Calculated properties

Calculations on HfO$_8$TiZr$_2$ [Amm2] with r2SCAN yield a volume per atom of 10.9 A^3/atom. Calculations on Sr2HfZrO6 [I4/m] (+1.6% biaxial strain in the (001) plane, other dimensions held) with PBEsol (remark: doubtful) yield a hole conductivity effective mass (directional harmonic mean) of 2.109 m_e. Calculations on AuCu$_2$NiSn$_4$ [P3m1] with PBE yield a D$_{calc}$ of 8.985 g cm⁻³, a mean nearest-neighbour distance of 2.628 angstrom, a lattice parameter along the a axis of 4.175 angstrom, a unit-cell parameter c of 10.50 angstrom and an average nearest-neighbor distance at the 8-coordinate Ni site of 2.649 angstrom. Calculations on GeO$_6$Ti$_2$ [C2] with PBE yield a volume per atom of 18.2 A^3/atom. Calculations on Si$_4$Ti$_3$W [Pmm2] with LAK yield a density of electronic states g(E) within roughly 0.2 eV on either side of the Fermi level of 0.428 states/eV per atom. With r²SCAN+D4, we obtain for CaCdI$_4$ [P2/m] a volume per atom of 38.9 A^3/atom. Calculations on CaO$_6$TaV [F$\bar{4}$3m] with MACE-MPA-0+D3(BJ) (machine-learned potential) yield a volume per atom of 12.7 A^3/atom. With PBEsol, we obtain for NbP [I4$_1$md] a lattice parameter along the a axis of 3.319 angstrom, a unit-cell parameter c of 11.29 angstrom, a D$_{calc}$ of 6.620 g cm⁻³, a mean nearest-neighbour distance of 2.518 angstrom, a shortest Nb–neighbor distance in the first coordination shell of 2.518 angstrom and a maximum first-shell bond length around niobium of 2.523 angstrom. In experiments on NbP (I41md), a = 3.334, c = 11.378 Å (β, NbAs type) and the density is 6.5 g/cm³ (tetragonal, 298 K). Calculations on Cd$_2$S$_2$SeZn [I$\bar{4}$m2] (biaxially strained by +0.5% in the (001) plane) with Stillinger-Weber (force field) yield a softest optical mode frequency at q = 0 (negative if unstable) of 85.98 cm⁻¹. With LAK, we obtain for BIBO (B$_3$BiO$_6$) a volume per atom of 11.4 A^3/atom. Experiment gives it a volume of 11.13 Å³/atom (diffraction). Calculations on Ag3In [P-3m1] (+2.4% biaxial strain in the (0001) plane, other dimensions held) with r2SCAN yield a density of electronic states g(E) within roughly 0.2 eV on either side of the Fermi level of 0.273 states/eV per atom, a strain energy of 11.60 meV per atom and a mean in-plane normal stress in the tension-positive convention of 3.783 GPa. Calculations on CuNaO [P4/mmm] with PBE yield a volume per atom of 14.9 A^3/atom. In experiments on CuNaO (I4/m), the volume is 15.31 Å³/atom (diffraction). Calculations on Li$_2$O$_6$PTa [R$\bar{3}$] with r²SCANh yield a theoretical energy band gap of 4.87 eV. With MACE-MPA-0 (machine-learned potential), we obtain for As$_2$BaCa$_2$ [Cmc2$_1$] a volume per atom of 31.4 A^3/atom. Calculations on Ge$_2$Ni$_3$Pt$_5$Si$_6$ [Pm] (uniaxial strain ∥ [100]: +0.75%) with PET-OMat-S (machine-learned potential) yield a volume per atom of 14.6 A^3/atom. With PBEsol, we obtain for rutile O$_2$Ti (strained +5.4% in shear between [110] and [001]) a theoretical direct gap E$_g$,dir of 1.821 eV. When unstrained O2Ti (rutile, P42/mnm) is measured, the smallest direct gap is 3.2 eV. Calculations on a 2D sheet of MoS$_3$SeW with PBEsol (remark: doubtful) yield an electron affinity of 4.09 eV. Calculations on purple plague (Al$_2$Au) [Fm$\bar{3}$m] with PET-MAD-S 1.6 (machine-learned potential) yield a softest optical mode frequency at q = 0 (negative if unstable) of 212.9 cm⁻¹. Calculations on CdO$_6$Sn$_5$ [Cm] (uniaxial strain ∥ [100]: +1.5%) with r²SCAN+rVV10 yield a strain energy of 1.010 meV per atom and an applied uniaxial stress (σ > 0 for tension) of 1.320 GPa. Calculations on O1-NiO$_2$ [P$\bar{3}$m1] ((0001) plane strained biaxially by +1%, remaining dimensions unchanged) with PET-MAD-S 1.6+D3(BJ) (machine-learned potential) yield a strain energy of 2.830 meV per atom and a mean in-plane normal stress in the tension-positive convention of 4.327 GPa. With PET-OMat-S (machine-learned potential), we obtain for C$_4$Ge$_4$Si$_7$Sn [P3m1] (remark: doubtful: it includes the strain energy of another functional's geometry) a formation energy from the elements of 0.20 eV per atom. Calculations on CoFe$_5$Se$_6$ [P$\bar{3}$m1] (uniaxial strain ∥ [11$\bar{2}$0]: -0.75%) with PET-OMat-S (machine-learned potential) yield a strain energy of 0.153 meV per atom and an applied uniaxial stress (σ > 0 for tension) of -0.375 GPa. Calculations on tausonite (O$_3$SrTi) (biaxially strained by +4.5% in the (001) plane) with PBE (remark: without LO-TO splitting) yield a highest optical phonon frequency at Γ of 504 cm⁻¹. Experiment gives unstrained O3SrTi (cubic perovskite, Pm-3m) a highest zone-centre phonon of 546.1 cm⁻¹ (single crystal, 300 K, FTIR reflectivity). Calculations on MnFe3N [P4/mmm] with MACE-MPA-0 (machine-learned potential) yield a volume per atom of 10.6 A^3/atom.